Computed values

When F5 Na2 Ni1 (space group C2/c) is calculated with hybrid DFT (HSE06), the calculated bandgap is 3.75 eV.
We ran hybrid DFT (HSE06) on Br6 Li1 Np1 Pb1 (space group P-31c) and found that its calculated bandgap is 3.35 eV.
When Al8 La1 Y3 (space group P3m1) is calculated with DFT (r2SCAN), the calculated bandgap is 0.00 eV.
When C₂₂H₁₂Cl₂N₂O (space group P-1) is calculated with hybrid DFT (HSE06), the calculated bandgap is 2.84 eV.
We ran hybrid DFT (HSE06) on Ba11P10 (space group Immm) and found that its calculated bandgap is 1.21 eV.
We ran r2SCAN+U+rVV10 on Cl5 Fr3 Mn1 (space group I4/mcm) and found that its calculated bandgap is 4.49 eV.
We ran DFT (r2SCAN) on Nb1 Ni15 Sn4 (space group P4/mmm) and found that its calculated bandgap is 0.00 eV.
When Al1 F6 In1 Sr1 (space group P312) is calculated with DFT (r2SCAN), the calculated bandgap is 4.33 eV.
When Al8 Ba1 Pd4 (space group I4/mmm) is calculated with DFT (r2SCAN), the calculated bandgap is 0.00 eV.
We ran hybrid DFT (HSE06) on Ag1 Sb1 Se4 Sn2 (space group P2/m) and found that its calculated bandgap is 0.00 eV.
When H (hydrogen) (space group P6₃/mmc) is calculated with hybrid DFT (HSE06), the calculated bandgap is 10.21 eV. Experimentally, H2 (solid, P63/mmc) has an optical gap of 10.9 eV (electronic excitation threshold at zero pressure).
When O4 V1 Zn2 (space group C2/m) is calculated with hybrid DFT (HSE06), the calculated bandgap is 2.84 eV.
We ran hybrid DFT (HSE06) on TlCr2Cl6 (space group P21/m) and found that its calculated bandgap is 0.28 eV.
When NiSiSb (space group P21/c) is calculated with hybrid DFT (HSE06), the calculated bandgap is 0.00 eV.
When C10H7FN2O2 (space group P21) is calculated with hybrid DFT (HSE06), the calculated bandgap is 3.22 eV.
We ran DFT (r2SCAN) on Pd1 Sc1 Zn2 (space group Cmcm) and found that its calculated bandgap is 0.00 eV.
When As1 Na1 (space group P2₁/c) is calculated with hybrid DFT (HSE06), the calculated bandgap is 1.19 eV.
When Ag1 Cl6 Na1 Pb2 (space group R3) is calculated with hybrid DFT (HSE06), the calculated bandgap is 4.67 eV.
When Ag3 Li1 Sr4 (space group Pmm2) is calculated with DFT (r2SCAN), the calculated bandgap is 0.00 eV.
When Cu2(SO4)3 (space group C2/c) is calculated with hybrid DFT (HSE06), the calculated bandgap is 1.49 eV.
When hcp krypton is calculated with hybrid DFT (HSE06), the calculated bandgap is 8.68 eV. When Kr (Fm-3m) is measured, the optical gap is 10.17 eV (n=1 exciton in vacuum-ultraviolet absorption).
We ran r2SCAN+rVV10 on Rb2 S5 Ti1 Zr1 (space group Cmc2₁) and found that its calculated bandgap is 1.89 eV.
When Fe2 Hf1 In1 (space group Pmma) is calculated with DFT (r2SCAN), the calculated bandgap is 0.00 eV.
When Al3 Ca4 Pd2 (space group C2/m) is calculated with DFT (r2SCAN), the calculated bandgap is 0.00 eV.
We ran hybrid DFT (HSE06) on Mg2 S4 Sn1 (space group P4₁22) and found that its calculated bandgap is 2.47 eV. In the lab, Mg2 S4 Sn1 (orthorhombic, Pnma) shows a band gap of 2.05 eV (approximate).
We ran DFT (r2SCAN) on Mn1 Mo1 N2 (space group Pbcm) and found that its calculated bandgap is 0.61 eV.
We ran hybrid DFT (HSE06) on F6 Mn1 Ni1 (space group R-3) and found that its calculated bandgap is 3.68 eV.
We ran hybrid DFT (HSE06) on Ni2 Sc1 Sn2 Ta1 (space group Pmn2₁) and found that its calculated bandgap is 0.49 eV.
When C₃H₅KO₄ (space group P2₁/c) is calculated with hybrid DFT (HSE06), the calculated bandgap is 6.94 eV.
When Ag1 Rh1 Sc2 (space group Fm-3m) is calculated with DFT (r2SCAN), the calculated bandgap is 0.00 eV.
When In1 Se2 Ta4 Te6 (space group Imm2) is calculated with hybrid DFT (HSE06), the calculated bandgap is 0.70 eV.
We ran hybrid DFT (HSE06) on Ni5SnTe2 (space group I4/mmm) and found that its calculated bandgap is 0.00 eV.